DFT results

Fe3Ge in Pm-3m, -1% uniaxial strain along [111] by LDA -> D(E) averaged from about 0.2 eV below to about 0.2 eV above EF 0.940 states/eV per atom, avg. Fermi velocity vF 2.090 10⁵ m/s, spin polarization near EF -67.54 %, largest atomic spin magnetic moment 2.103 Bohr magnetons [expt.: unstrained Fe3Ge (Pm-3m): ordered moment = 2.2 μB (for Fe, magnetization and Mossbauer spectroscopy)]
ScAuGe in P63mc, under uniaxial strain of +0.5% in the [11-20] direction by HSE06 -> D(E) averaged from about 0.2 eV below to about 0.2 eV above EF 0.213 states/eV per atom, strain-induced change in total energy 0.195 meV/atom, uniaxial stress (tension positive) 0.693 GPa
V3WSi2C2 in P3m1 by r²SCAN -> D(E) averaged from about 0.2 eV below to about 0.2 eV above EF 0.552 states/eV per atom
Ba2GaSi3 in Pmm2 by r²SCAN -> D(E) averaged from about 0.2 eV below to about 0.2 eV above EF 0.435 states/eV per atom, direction-averaged ωp 3.700 eV, product of resistivity and electron mean free path, averaged over directions 21.23 10⁻¹⁶ Ω m²